Computed values

When Ca₃Ag₃P₂Sb in P6̄, no. 174 is calculated with PBE, the volumetric mass density is 5.291 g/cm^3, the mean nearest-neighbour (NN) spacing is 2.822 Å, the lattice parameter along the a axis is 7.257 Å, the c-axis length is 4.319 Å and the mean distance between the antimony site and the 9 closest atoms is 3.055 Å. We ran PBEsol on Al₃PAsSb in P3m1, no. 156 and found that its volumetric mass density is 3.564 g/cm^3, its mean nearest-neighbour (NN) spacing is 2.448 Å, its lattice parameter along the a axis is 4.072 Å, its c-axis length is 10.01 Å and its mean distance between the aluminum site and the 4 closest atoms is 2.500 Å. When Nb2GeSn in P-6m2 is calculated with PBE, the volumetric mass density is 8.226 g/cm^3, the mean nearest-neighbour (NN) spacing is 2.739 Å, the lattice parameter along the a axis is 3.242 Å, the c-axis length is 8.364 Å and the mean distance between the niobium site and the 4 closest atoms is 2.739 Å. When LaAlO₃ in P3m1, no. 156 is calculated with PBE, the volumetric mass density is 5.145 g/cm^3, the mean nearest-neighbour (NN) spacing is 2.039 Å, the lattice parameter along the a axis is 3.538 Å, the c-axis length is 6.366 Å and the mean distance between the aluminum site and the 4 closest atoms is 1.980 Å. As measured, LaAlO3 (pseudocubic perovskite, R-3c) has a density of 6.51 g/cm³ (single crystal, 298 K). We ran r2SCAN on ordered Ba₀.₅Ca₀.₅SnO₃ in P4/mmm, no. 123 and found that its volumetric mass density is 6.252 g/cm^3, its mean nearest-neighbour (NN) spacing is 2.194 Å, its lattice parameter along the a axis is 4.080 Å, its c-axis length is 8.152 Å and its mean distance between the tin site and the 6 closest atoms is 2.040 Å. We ran r2SCAN on ordered PbHf₀.₅Ti₀.₅O₃ in R3m, no. 160 and found that its volumetric mass density is 9.217 g/cm^3, its mean nearest-neighbour (NN) spacing is 2.064 Å, its lattice parameter along the a axis is 5.705 Å and its c-axis length is 14.13 Å. We ran PBEsol on RuRh in Pm3̄m, no. 221 and found that its volumetric mass density is 12.24 g/cm^3, its mean nearest-neighbour (NN) spacing is 2.619 Å, its lattice parameter along the a axis is 3.024 Å and its shortest interatomic distance involving Rh is 2.619 Å. When NaNbO₂ in P6₃/mmc, no. 194 is calculated with PBE, the volumetric mass density is 5.403 g/cm^3, the mean nearest-neighbour (NN) spacing is 2.218 Å, the lattice parameter along the a axis is 2.961 Å, the c-axis length is 11.97 Å and the mean distance between the oxygen site and the 3 closest atoms is 2.160 Å. Experimentally, it has a = 2.955, c = 11.647 Å (diffraction). We ran PBEsol on NbNO in I4₁md, no. 109 and found that its volumetric mass density is 5.237 g/cm^3, its mean nearest-neighbour (NN) spacing is 1.935 Å, its lattice parameter along the a axis is 3.908 Å, its c-axis length is 10.21 Å and its shortest interatomic distance involving Nb is 1.921 Å. We ran PBE on ordered Ga₀.₅Al₀.₅P in Pmn2₁, no. 31 and found that its volumetric mass density is 3.156 g/cm^3, its mean nearest-neighbour (NN) spacing is 2.380 Å, its lattice parameter along the a axis is 3.885 Å, its unit-cell edge length b is 6.726 Å, its c-axis length is 6.390 Å and its mean distance between the phosphorus site and the 4 closest atoms is 2.384 Å. We ran PBEsol on B20 RuSi (+1% (001) biaxial strain) and found that its volumetric mass density is 8.238 g/cm^3, its mean nearest-neighbour (NN) spacing is 2.385 Å, its shortest Si–neighbor distance in the first coordination shell is 2.385 Å, its largest Si–ligand distance in the first coordination shell is 2.949 Å and its strain perpendicular to the (001) plane is -1.056 %. In the lab, unstrained RuSi (FeSi type, P213) shows a density of 8.25 g/cm³. When Zr₂Cu in I4/mcm, no. 140 is calculated with PBEsol, the volumetric mass density is 7.406 g/cm^3, the mean nearest-neighbour (NN) spacing is 2.694 Å, the lattice parameter along the a axis is 6.677 Å, the c-axis length is 4.949 Å and the mean distance between the copper site and the 10 closest atoms is 2.738 Å. When In₄B₄As₃Sb₅ in Pmm2, no. 25 is calculated with PBEsol, the volumetric mass density is 5.934 g/cm^3, the mean nearest-neighbour (NN) spacing is 2.373 Å, the lattice parameter along the a axis is 3.918 Å, the unit-cell edge length b is 3.960 Å, the c-axis length is 24.10 Å and the mean distance between the boron site and the 4 closest atoms is 2.294 Å. We ran PBEsol on GaAlO₃ in Pnma, no. 62 and found that its volumetric mass density is 5.424 g/cm^3, its mean nearest-neighbour (NN) spacing is 1.893 Å, its lattice parameter along the a axis is 4.965 Å, its unit-cell edge length b is 7.336 Å, its c-axis length is 4.865 Å and its shortest interatomic distance involving Ga is 1.909 Å. We ran PBEsol on ZrSi₄C₅ in I4̄, no. 82 and found that its volumetric mass density is 3.845 g/cm^3, its mean nearest-neighbour (NN) spacing is 1.919 Å, its lattice parameter along the a axis is 7.080 Å, its c-axis length is 4.543 Å and its mean distance between the zirconium site and the 4 closest atoms is 2.158 Å. When ordered PbHf₀.₅Zr₀.₅O₃ in P4/mmm, no. 123 is calculated with r2SCAN, the volumetric mass density is 9.090 g/cm^3, the mean nearest-neighbour (NN) spacing is 2.240 Å, the lattice parameter along the a axis is 4.145 Å, the c-axis length is 8.293 Å and the mean distance between the zirconium site and the 6 closest atoms is 2.077 Å.